PBEsol run on ZrSn₅N₈ (space group R-3m, #166) finished: elastic-constant Debye temperature TD = 502.9 K
r2SCAN+D3(BJ)-ATM run on La₃NOSeS (space group Cm, #8) finished: electron band mass = 0.94 mₑ
PBEsol run on tin niobate (space group C2/c, #15), uniaxial strain ∥ [100]: -1.2% finished: strain energy = 0.763 meV/atom, uniaxial stress (tension positive) = -1.554 GPa
PET-OMAD-S (machine-learned potential) run on TiV₂WN₄ (space group P3m1, #156) finished: elastic constant C44 = 200.6 GPa, ν (Hill average) = 0.210, polycrystalline P-wave velocity = 8.232 km s⁻¹, speed of sound (shear waves, polycrystal) = 4.989 km s⁻¹, elastic-constant Debye temperature TD = 786.5 K
r²SCAN run on ordered RbMg₀.₅Zn₀.₅F₃ (space group Fm-3m, #225) (remark: doubtful) finished: directionally averaged hole effective mass (harmonic mean) = 5.085 mₑ
PBEsol run on LaCoPoO₆ (space group P312, #149), +1.5% (0001) biaxial strain finished: strain energy = 4.496 meV/atom, mean in-plane normal stress in the tension-positive convention = 3.493 GPa
TM run on ordered In₀.₅Al₂.₅N₂P (space group R3, #146) finished: formation enthalpy = -0.73 eV per atom
r2SCANh+SOC run on CaMgY₄O₈ (space group Amm2, #38) finished: calculated band gap = 4.60 eV
r²SCAN run on Mg2Hg3Te5 (space group I-4m2) finished: density = 6.150 g/cm³, mean distance to the closest neighbouring atom = 2.816 angstrom, cell parameter a = 4.637 angstrom, c lattice constant = 32.37 angstrom, average Mg-site bond length (4 nearest neighbors) = 2.798 angstrom
MACE-MPA-0 (machine-learned potential) run on SnPb₃S₂Se₂ (space group Cm, #8) finished: cell volume per atom = 28.3 Å3/atom
EAM (force field) run on Co₂AgAl (space group P3m1, #156), uniaxial strain ∥ [1-100]: +1% finished: strain energy = 0.551 meV/atom, uniaxial stress (tension positive) = 1.262 GPa
r2SCAN+SOC run on ordered LaTe₀.₅S₀.₅ (space group R3m, #160) (remark: doubtful: it includes the strain energy of another functional's geometry) finished: formation enthalpy = -2.12 eV per atom
PBEsol run on Mg4Au4GaSn3 (space group P-43m) finished: calculated band gap = 0.00 eV
PBEsol run on In4Al3N7 (space group R3m) finished: electron band mass = 0.09 mₑ
r²SCAN run on ordered Sr₀.₂Ca₀.₈O (space group C2/m, #12), -0.8% (001) biaxial strain finished: longest Ca bond length in the first coordination shell = 2.492 angstrom, perpendicular strain ε⊥ along the (001) normal = 0.467 %
MS2 run on rock-salt CaO (space group Fm-3m), +1.5% shear strain between [110] and [001] finished: strain energy = 0.789 meV/atom, tangential stress = 1.207 GPa
PET-OMat-S (machine-learned potential) run on Ga2Al2BP5 (space group R3m) (remark: without LO-TO splitting) finished: highest optical phonon frequency at Γ = 713 cm⁻¹
PET-OMAD-S (machine-learned potential) run on silver selenogallate (space group P-4m2, #115) finished: formation enthalpy = -0.38 eV per atom [experiment: AgGaSe2 (I-42d): formation enthalpy -239.4 kJ/mol, or -0.6203 eV/atom (298 K, EMF)]
r²SCAN run on ordered Hf₂.₅Zr₀.₅GaN (space group Amm2, #38), lattice parameters set to ZrV₅Ga₂N₂ values finished: mean distance to the closest neighbouring atom = 2.173 angstrom, average Hf-site bond length (2 nearest neighbors) = 2.079 angstrom
PBEsol run on ordered Cs₀.₅Rb₀.₅PF₄ (space group C2, #5), lattice parameters set to CsRbAs₂F₈ values finished: static dielectric constant = 9.7
r2SCAN+SOC run on MgAu₂ZnAl (space group P3m1, #156) finished: formation enthalpy = -0.46 eV per atom
evGW0@PBEsol run on B4 magnesium selenide, -2.4% (10-10) biaxial strain finished: calculated minimum direct band gap = 4.263 eV [experiment: unstrained MgSe (zinc blende, F-43m): band gap 4.05 eV (300 K)]
revTPSS run on ordered Si₀.₅Ge₀.₅ (space group P6₃mc, #186), -0.5% (10-10) biaxial strain finished: strain energy = 0.652 meV/atom, mean in-plane normal stress in the tension-positive convention = -0.938 GPa
PBEsol run on FeBe3 (space group P4/mmm), +0.8% uniaxial strain along [110] (remark: not the ground state) finished: magnetization M = 0.00 μ_B/atom
r2SCAN+D3(BJ)-ATM run on ordered RbSbS₀.₅Te₁.₅ (space group P1, #1) (remark: doubtful: it includes the strain energy of another functional's geometry) finished: formation enthalpy = -0.66 eV per atom
r2SCAN+SOC run on K₄Ca₄BiAs₃ (space group I4mm, #107) (remark: doubtful: it includes the strain energy of another functional's geometry) finished: formation enthalpy = -0.99 eV per atom
HSE06 run on Cd4Bi (space group P-3m1) finished: softest optical mode frequency at q = 0 (negative if unstable) = 13.15 cm⁻¹
r²SCAN run on CsCl-type VRu finished: formation enthalpy = -0.27 eV per atom
PET-OMat-S (machine-learned potential) run on La₂NiGaC (space group P4/mmm, #123) finished: bulk modulus = 80 GPa
HSE06 run on CrWCl₄F₂ (space group P-1, #2) (remark: doubtful: it includes the strain energy of another functional's geometry) finished: CrWF₆–CrWCl₆ mixing energy (R-3 endmembers as reference) = 1.634 meV/atom
PBEsol run on zinc aluminum selenide (space group I-42m, #121), +2% (110) biaxial strain finished: cell volume per atom = 24.2 Å3/atom [experiment: unstrained ZnAl2Se4 (I-4): volume 23.58 Å³/atom (diffraction)]
r²SCAN run on ordered In₀.₇₅Al₀.₂₅Bi (space group R3m, #160) finished: density = 6.784 g/cm³, mean distance to the closest neighbouring atom = 2.859 angstrom, cell parameter a = 4.710 angstrom, c lattice constant = 46.16 angstrom, average Bi-site bond length (4 nearest neighbors) = 2.885 angstrom